Simulation summary

InGaSbAs in P4/nmm
functional: OFR2
remark: doubtful: it includes the strain energy of another functional's geometry
energy of formation: -0.01 eV per atom

Cs2Pd2PtSe4 in Fmmm
functional: PBEsol
remark: doubtful
static permittivity: 10.5

4H-SnS2, shear strain of +1.8% between the [0001] and [1-100] directions
functional: rVV10
lowest optical phonon at the zone centre (negative if imaginary): 27.68 cm⁻¹

BaScSiF in No. 129
functional: HSE06
bulk modulus: 43 GPa

ScIrGa2 in No. 63, uniaxially strained by -1.5% along [010]
functional: HSE06
density of states within about 0.2 eV of the Fermi level: 0.439 states/eV per atom
energy relative to the unstrained cell: 1.633 meV/atom
uniaxial stress, positive in tension: -2.294 GPa

Cd4Pb2SSe5 in No. 156
functional: r2SCAN
density: 5.727 g/cm³
mean distance to the nearest neighbour: 2.700 Å
lattice constant a: 4.332 Å
lattice constant c: 23.03 Å
mean distance from the Pb site to its 4 nearest neighbours: 2.933 Å

KAgF2 in No. 194
functional: r2SCAN
energy of formation: -2.01 eV per atom

CaCl2-type PtO2
functional: HSE06
remark: without LO-TO splitting
top optical phonon: 779 cm⁻¹
observed: PtO2 (α, P-3m1): highest zone-centre phonon = 560 cm⁻¹ (Eg, highest of Raman-active modes only, Raman scattering)

TlGaCl5F in No. 1
functional: r2SCAN+D3(BJ)-ATM
mean electron mass: 0.51 electron masses

Sr4Sc4In3Ga in No. 107, uniaxially strained by -2% along [110]
functional: LDA
density of states within about 0.4 eV of the Fermi level: 0.829 states/eV per atom

Mg4ZnS2Se3 in No. 44, (001) plane strained biaxially by -1.5%
functional: r2SCAN
longest distance from Se to its first shell of neighbours: 2.570 Å
strain normal to the (001) plane: 1.968 %

Heusler YCu2In
functional: r2SCAN
lowest optical phonon at the zone centre (negative if imaginary): 103.5 cm⁻¹

Pb4CdSTe4 in No. 160
functional: HSE06
calculated band gap: 0.86 eV

Rb2TeCl4I2 in No. 87
functional: PBEsol
lowest optical phonon at the zone centre (negative if imaginary): 29.54 cm⁻¹
mean electronic relative permittivity: 3.924
long-wavelength refractive index (mean over directions): 1.981
birefringence (extraordinary less ordinary index): 0.293

CsClI6 in R-3m
functional: PBEsol
remark: doubtful
mean electronic relative permittivity: 5.287
long-wavelength refractive index (mean over directions): 2.299

CoNiW2P4 in No. 164
functional: LDA (VWN)
density of states within about 0.2 eV of the Fermi level: 0.330 states/eV per atom

ordered Mg0.5Zn0.5O in No. 156, uniaxially strained by +4.5% along [0001]
functional: mTASK
calculated smallest direct gap: 3.445 eV
observed: Mg0.5Zn0.5O (alloy, P63mc): band gap = 4.5 eV (film)

Pt2IrZn in No. 65
functional: PBEsol
lowest optical phonon at the zone centre (negative if imaginary): 56.17 cm⁻¹
electron-phonon coupling constant λ: 0.351
electrons' mean free path at 300 K: 8.119 nm

CdAlInSeTe3 in P1
functional: r2SCAN+D3(BJ)-ATM
volume: 32.1 Å³ per atom

K2N2F in C2/m
functional: PBEsol
density of states within about 0.4 eV of the Fermi level: 0.377 states/eV per atom

TaV2MoO6 in No. 146, at 2.5 GPa
functional: r2SCAN
remark: doubtful
change in volume: -1.302 %

Cd4HgZnSe6 in No. 156
functional: RS-DDH
calculated smallest direct gap: 1.066 eV

Ag2B2SeS3 in No. 1
functional: HSE06
remark: doubtful: it relaxed to a cell whose proportions differ from the given one's by over 8%
highest zone-centre vibration of the computed cell: 818.3 cm⁻¹

Cs3NaTe in Pm-3m
functional: mBJ
mean electron mass: 0.35 electron masses

Ca2CdS3 in No. 71
functional: vdW-DF3-opt2
remark: without LO-TO splitting
top optical phonon: 418 cm⁻¹

Pb6S3SeTe2 in C2/m
functional: r2SCAN
remark: doubtful
mean electron mass: 0.16 electron masses

SiN2 in Pa-3, +0.5% uniaxial strain along [110]
functional: r2SCAN+D3(BJ)
lowest optical phonon at the zone centre (negative if imaginary): 419.1 cm⁻¹
mean electronic relative permittivity: 5.190
long-wavelength refractive index (mean over directions): 2.278

ordered CdSe0.5Te0.5 in No. 122, at 1.5 GPa
functional: HSE06
volume: 31.0 Å³ per atom

Y2ScPt6Pd3 in No. 12
functional: PET-MAD-S 1.6 (machine-learned potential)
lowest optical phonon at the zone centre (negative if imaginary): 66.37 cm⁻¹

In2Al2NP3 in No. 38, (001) plane strained biaxially by -3%
functional: PBEsol
volume: 19.3 Å³ per atom

tetragonal WO3 in No. 130, (001) plane strained biaxially by +1%
functional: TASK
calculated band gap: 1.66 eV
observed: unstrained WO3 (P21/c): band gap = 2.6 eV (bulk)

RbSrCO3F in No. 187, (10-10) plane strained biaxially by -1%
functional: MS0
calculated band gap: 4.88 eV